Calculated properties

| Compound | Symmetry | Case | Method | Result | observed |
|---|---|---|---|---|---|
| tetragonal V₃Al | P4/mmm | under biaxial strain of -0.8% in the (100) plane | MACE-MPA-0 (machine-learned potential) | lowest optical phonon frequency at Γ (imaginary shown as negative) 142.8 cm^-1 | - |
| SnS | P3m1 | +1.5% biaxial strain in the (0001) plane | mBEEF | theoretical minimum direct band gap 1.569 eV | unstrained SnS (alpha-SnS, orthorhombic Pnma): smallest direct gap = 1.3 eV (single crystal, 300 K, spectroscopic ellipsometry) |
| monoclinic Zn₆SeTe₃S₂ | C2 | - | DFT-LDA | density of states within about 0.4 eV of the Fermi energy 0.250 states/eV per atom | - |
| monoclinic La₂AgAuIn₂Ga₄ | C2 | - | HSE | theoretical band-gap energy 0.00 eV | - |
| hexagonal Ta₃Ti₂CN₄ | P6̄m2 | - | GGA-PBEsol | density of states within about 0.2 eV of the Fermi energy 0.548 states/eV per atom; spin polarisation in the vicinity of the Fermi level 6.56 %; maximum site-projected spin moment 0.115 Bohr magnetons | - |
| monoclinic SiSSe | C2/m | (001) biaxial strain, ε∥ = -4.5%, ε⊥ = 0 | SevenNet-0+D3(BJ) (machine-learned potential) | lowest optical phonon frequency at Γ (imaginary shown as negative) 69.43 cm^-1 | - |
| cubic RuRhP | F4̄3m | - | HSE | mean atomic volume 13.7 Å³/atom | - |
| tetragonal BeZn₃Te₄ | P4̄m2 | - | evGW@r2SCAN | theoretical band-gap energy 3.12 eV | - |
| Heusler Rh₂CuSn | - | - | r²SCAN | ρ_calc 11.01 g/cc; ⟨dNN⟩ 2.668 Å; length of lattice vector a 6.163 Å; mean distance d_avg of the 8 nearest atoms from the Sn site 2.668 Å | a = 6.146 Å (Heusler) |
| monoclinic Zn₅NiO₆ | C2/m | [100], [010] shear strain component = +3% | HSE | ⟨dNN⟩ 2.105 Å; shortest O–neighbor distance in the first coordination shell 2.099 Å; distance from oxygen to the furthest atom in its first coordination sphere 2.178 Å | - |
| orthorhombic Al₂NP | Pmn2₁ | - | PET-MAD-S 1.6 (machine-learned potential) | Hill shear modulus 65.85 GPa; polycrystalline Young's modulus (Hill) 168.4 GPa; Voigt-Reuss-Hill Poisson ratio ν_VRH 0.278; Vickers hardness predicted by an empirical model 9.943 GPa; vL (polycrystal) 8.746 km/s; S-wave velocity of the polycrystalline material 4.846 km/s | - |
| tetragonal SnAuAgIn | P4₂/mmc | - | r2SCAN+SOC | mean atomic volume 20.9 Å³/atom | - |